Computed values

## xenotime YPO4, single point on the r2SCAN geometry
GLLB-SC results
calculated min. direct gap: 10.09 eV
measured: optical gap = 8.55 eV (powder, 7 K, exciton peak in VUV luminescence excitation spectrum)

## orthorhombic LaRhO3 (space group No. 62)
DFT-HSE06 results
calculated min. direct gap: 2.17 eV
measured: band gap = 1.35 eV

## triclinic AgBiP2S6 (space group No. 2)
DFT-HSE06 results
remark: it relaxed far from the starting structure
calculated min. direct gap: 2.30 eV
measured: band gap = 1.7 eV (powder, 295 K, diffuse reflectance)

## Ruddlesden-Popper Ba3Zr2S7 (space group No. 136)
BEEF-vdW results
calculated min. direct gap: 1.04 eV
measured: band gap = 1.28 eV (single crystal, 295 K, photoluminescence peak)

## PbO-type FeSe
PBE0 results
calculated min. direct gap: 2.37 eV

## cubic Nd2Zr2O7 (space group No. 227)
BLYP results
remark: 4f levels left out
calculated min. direct gap: 3.69 eV

## orthoferrite YbFeO3 (space group No. 62)
PBE0 results
calculated min. direct gap: 4.43 eV
measured: optical gap = 2.1 eV (orthorhombic)

## monoclinic Na2Ti6O13 (space group No. 12), single point on the r2SCAN geometry
HSE06 with spin-orbit coupling results
calculated min. direct gap: 4.65 eV
measured: band gap = 3.5 eV (powder)

## olivine-type Mg2GeSe4, single point on the r2SCAN geometry
r2SCANh results
calculated min. direct gap: 2.59 eV
measured: band gap = 2.02 eV (orthorhombic, single crystal)

## InSb2S4Cl (space group C2/m)
vdW-DF2 results
calculated min. direct gap: 1.49 eV
measured: band gap = 1.8 eV (UV-vis diffuse reflectance)

## orthorhombic AgVO2(IO3)2 (space group No. 56), single point on the r2SCAN geometry
B3LYP results
remark: it relaxed far from the starting structure
calculated min. direct gap: 2.98 eV

## BiCdO2Cl (space group P21/m)
DFT-PBE results
calculated min. direct gap: 3.07 eV

## orthorhombic Cs2CuNbSe4 (space group No. 70), structure relaxed with r2SCAN+rVV10
G₀W₀@r2SCAN results
calculated min. direct gap: 3.12 eV

## AgSbO3 (space group Fd-3m)
DFT-HSE06 results
calculated min. direct gap: 2.15 eV
measured: band gap = 2.3 eV (powder, spectroscopic ellipsometry)

## willemite (Zn2SiO4)
revPBE+D3 results
calculated min. direct gap: 2.97 eV
measured: band gap = 5.4 eV (willemite)

## zinc-blende InSb, structure relaxed with r2SCAN+rVV10
r2SCANh results
calculated min. direct gap: 0.51 eV
measured: band gap = 0.17 eV (zincblende, 300 K)

## kesterite Cu2ZnGeS4, single point on the r2SCAN geometry
an optimally tuned hybrid with spin-orbit coupling results
calculated min. direct gap: 2.00 eV
measured: band gap = 2.25 eV (single crystal, spectroscopic ellipsometry at room temperature)

## orthorhombic CsCdAuS2 (space group No. 67), structure relaxed with r2SCAN+rVV10
QSGW results
calculated min. direct gap: 4.56 eV

## orthorhombic CsBi3Se5 (space group No. 62)
LAK results
calculated min. direct gap: 1.56 eV

## rock-salt AgBr (space group Fm-3m)
PBE0 results
calculated min. direct gap: 4.36 eV
measured: AgBr (phase not stated): smallest direct gap = 4.44 eV (4.2 K, exciton peak plus binding energy, optical absorption)

## orthorhombic BiSeI (space group No. 62)
HSE06+D3 results
calculated min. direct gap: 2.17 eV
measured: BiSeI (Pnma): smallest direct gap = 1.39 eV (film, room-temperature photoluminescence peak)

## stibnite Sb2S3, structure relaxed with r2SCAN+rVV10
r2SCAN0 results
calculated min. direct gap: 2.68 eV
measured: smallest direct gap = 1.72 eV (single crystal, optical absorption)

## orthorhombic BiNbO4 (space group No. 52)
B3LYP results
calculated min. direct gap: 4.87 eV
measured: BiNbO4 (P-1): band gap = 3.36 eV (powder, diffuse reflectance)

## defect chalcopyrite HgGa2S4
r2SCAN0 results
calculated min. direct gap: 3.63 eV
measured: smallest direct gap = 2.84 eV